Calculated properties

HSE06+BSE gives calcium hexafluorozirconate (Fm-3m) (using the CaTiF6 cell parameters) a binding energy of the lowest direct exciton of 3.577 eV, an energy of the lowest bright exciton of 6.737 eV and a refractive index at 589 nm with excitons of 1.481.
G0W0+BSE predicts that RbLaTl2Br6 (R3) (remark: doubtful) has a binding energy of the lowest direct exciton of 1.169 eV, an energy of the lowest bright exciton of 5.216 eV and a refractive index at 589 nm with excitons of 1.847.
HSE06+BSE predicts that h-magnesium oxide has a binding energy of the lowest direct exciton of 0.622 eV, an energy of the lowest bright exciton of 4.361 eV and a refractive index at 589 nm with excitons of 1.766. Experiment gives MgO (Fm-3m) an exciton binding of 0.08 eV (by optical reflectance) and a refractive index of 1.73 (at 589 nm).
HSE06+BSE predicts that hexagonal lithium iodate (-0.8% (0001) biaxial strain) has a binding energy of the lowest direct exciton of 1.060 eV, an energy of the lowest bright exciton of 4.192 eV and a refractive index at 589 nm with excitons of 2.101. As measured, unstrained LiIO3 (hexagonal, P63) has a refractive index of 1.883 (at 633 nm).
HSE06+BSE predicts that moganite (SiO2) (C2/c) (+1.5% biaxial strain in the (010) plane) has a binding energy of the lowest direct exciton of 1.159 eV and a refractive index at 589 nm with excitons of 1.591. Experiment gives unstrained SiO2 (amorphous, silica glass) a refractive index of 1.459 (fibre). Experiment gives unstrained SiO2 (α-quartz, P3121) an exciton binding energy of 0.6 eV (single crystal, approximate, absorption edge minus first exciton peak).
G0W0+BSE predicts that BaBi2O4 (R-3m) has a binding energy of the lowest direct exciton of 0.584 eV, an energy of the lowest bright exciton of 3.130 eV and a refractive index at 589 nm with excitons of 2.414.
HSE06+BSE predicts that thallium hexafluorophosphate (R-3m) (-0.8% (0001) biaxial strain) has a binding energy of the lowest direct exciton of 1.401 eV, an energy of the lowest bright exciton of 6.122 eV and a refractive index at 589 nm with excitons of 1.659.
HSE06+BSE predicts that strontium hexafluorozirconate (Cmme) has a binding energy of the lowest direct exciton of 2.370 eV, an energy of the lowest bright exciton of 6.766 eV and a refractive index at 589 nm with excitons of 1.620.
G0W0+BSE gives scheelite-type calcium molybdate a binding energy of the lowest direct exciton of 1.371 eV, an energy of the lowest bright exciton of 4.436 eV and a refractive index at 589 nm with excitons of 2.048. In experiments on it, the refractive index is 1.974 (powellite, tetragonal, at 589 nm).
HSE06+BSE predicts that NaGaSnO4 (I-4) (on the lattice of NaGaGeO4) has a binding energy of the lowest direct exciton of 0.654 eV, an energy of the lowest bright exciton of 3.487 eV and a refractive index at 589 nm with excitons of 1.908.
HSE06+BSE gives tetragonal lanthanum vanadate (I41/amd) (remark: doubtful) a binding energy of the lowest direct exciton of 1.072 eV, an energy of the lowest bright exciton of 3.912 eV and a refractive index at 589 nm with excitons of 2.118.
HSE06+BSE predicts that LaInF6 (Fm-3m) (remark: doubtful) has a binding energy of the lowest direct exciton of 2.393 eV, an energy of the lowest bright exciton of 6.142 eV and a refractive index at 589 nm with excitons of 1.482.